{"formula": "BaSr3Te4", "sg": "Pm-3m", "xc": "HSE", "energy of formation [eV/atom]": -2.0}
{"formula": "Hf3Zr3Mo4N6S8Br4F2", "sg": "P1", "xc": "r²SCAN", "density [g/cm³]": 5.39, "energy above competing phases [meV/atom]": 28, "cohesive energy [eV/atom]": 5.63}
{"formula": "K2SnCl4·H2O", "sg": "Pnma", "xc": "r2SCAN+rVV10", "volume [Å³/atom]": 22, "experimental value": "volume = 22.12 Å³/atom (100 K, diffraction)"}
{"formula": "Zn2NiAl2F14", "sg": "P-3", "xc": "r2SCAN+rVV10", "energy of formation [eV/atom]": -2.8}
{"formula": "LiZr2O3", "sg": "P63/mcm", "case": "(11-22) surface", "xc": "r²SCAN", "surface energy [J/m2]": 1.6}
{"formula": "Li2SrSiO4", "sg": "Ama2", "xc": "r2SCAN+U ΔSCF, scaled to measurement", "estimated energy of Ce³⁺'s lowest 4f-5d absorption [eV]": 3.50}
{"formula": "GaAl2Sb3 (33-1) surface", "sg": "Cc", "xc": "r2SCAN+rVV10", "surface energy [J/m2]": 0.7}
{"formula": "La3Cu3As4", "sg": "I-43d", "xc": "the study of doping limits (r2SCAN, against HSE06's band edges)", "p-type doping limit above the valence-band top [eV]": -0.56, "n-type doping limit below the conduction-band bottom [eV]": 0.98}
{"formula": "Ti3TaN4", "sg": "Pm-3m", "xc": "r²SCAN", "density [g/cm³]": 8.06, "energy above competing phases [meV/atom]": 64, "cohesive energy [eV/atom]": 6.86, "states at Fermi level [per eV per atom]": 0.42}
{"formula": "KNdTe2", "sg": "R-3m", "xc": "an optimally tuned hybrid", "remark": "4f levels left out", "calculated band gap [eV]": 2.5}
{"formula": "NiGa2Se4", "sg": "P-3m1", "xc": "r²SCAN", "largest atomic moment [μB]": 1.33, "magnetisation [T]": 0.00, "lead of parallel spins over the best other order [meV per magnetic atom]": -57}
{"formula": "NaY2Se3", "sg": "P6_3/mmc", "xc": "r²SCAN", "bulk modulus [GPa]": 51}
{"formula": "Ba4Sc3TcO12", "sg": "Im-3m", "xc": "r²SCAN", "mean linear thermal expansion at 300 K in the full quasi-harmonic approximation by r2SCAN [10⁻⁶/K]": 10.2, "share of the positive part of the expansion at 300 K that modes with a negative Grüneisen parameter cancel, by r2SCAN [%]": 0.00}
{"formula": "Lu5Pd2Cu2 (109) surface", "sg": "I4/mmm", "xc": "r²SCAN", "work function [eV]": 3.4}
{"formula": "Mg2PtGa", "sg": "F-43m", "case": "(210) surface", "xc": "r²SCAN", "remark": "perhaps lowered by a distortion", "surface energy [J/m2]": 0.7}
{"formula": "MnSiAsSe", "sg": "I4/m", "xc": "r²SCAN", "largest atomic moment [μB]": 3.86, "magnetisation [T]": 0.00, "size of the spin polarisation at Fermi level [%]": 0.00, "lead of parallel spins over the best other order [meV per magnetic atom]": -14}
{"formula": "Ti4N5", "sg": "I4/m", "case": "(001) surface", "xc": "r²SCAN", "surface energy [J/m2]": 1.3}
{"formula": "DyMn4Al8", "sg": "I4/mmm", "xc": "r²SCAN", "volume [Å³/atom]": 15}
{"formula": "CsNiO2F", "sg": "Cmcm", "xc": "r2SCAN+U", "shear modulus [GPa]": 14, "Young's modulus [GPa]": 38}
{"formula": "Na4W5S20", "sg": "P1", "xc": "HSE", "calculated band gap [eV]": 1.6}
{"formula": "Y2CICl", "sg": "P321", "xc": "r2SCAN+rVV10", "density [g/cm³]": 4.70, "energy above competing phases [meV/atom]": 25, "cohesive energy [eV/atom]": 5.35}
{"formula": "AlSn2NbO6", "sg": "R3", "xc": "r2SCANh", "calculated band gap [eV]": 2.6}
{"formula": "ThRu2Ge2", "sg": "I4/mmm", "xc": "r²SCAN", "density [g/cm³]": 10.56, "energy above competing phases [meV/atom]": -66, "cohesive energy [eV/atom]": 6.00, "states at Fermi level [per eV per atom]": 0.45}
{"formula": "Fe5Ga", "sg": "Cmmm", "xc": "r²SCAN", "energy of formation [eV/atom]": -0.1}
{"formula": "BaHfSe3", "sg": "Pnma", "xc": "r²SCAN", "volume [Å³/atom]": 28}
{"formula": "ScInF4 (021) surface", "sg": "Cmcm", "xc": "r²SCAN", "remark": "perhaps lowered by a distortion", "surface energy [J/m2]": 0.3}
{"formula": "CsIn2Sb3", "sg": "Pm", "xc": "r2SCAN+rVV10", "volume [Å³/atom]": 39}
{"formula": "Li6Ag3Ta15O44", "sg": "R-3", "xc": "r²SCAN", "calculated band gap [eV]": 0.8}
{"formula": "MoAs2Te2 (10-13) surface", "sg": "P3m1", "xc": "r2SCAN+rVV10", "remark": "may be polar", "surface energy [J/m2]": 0.8}
{"formula": "Cr4B3N", "sg": "Cmcm", "xc": "r²SCAN", "shear modulus [GPa]": 212, "Young's modulus [GPa]": 507}
{"formula": "Zr2SbN2", "sg": "P6_3/mmc", "xc": "r²SCAN", "volume [Å³/atom]": 17}
{"formula": "ferroelectric LiTaO3", "sg": "R3c", "xc": "r²SCAN", "bulk modulus [GPa]": 134, "experimental value": "bulk modulus = 125.9 GPa (single crystal, 298 K, constant E, Reuss value from measured single-crystal elastic constants)"}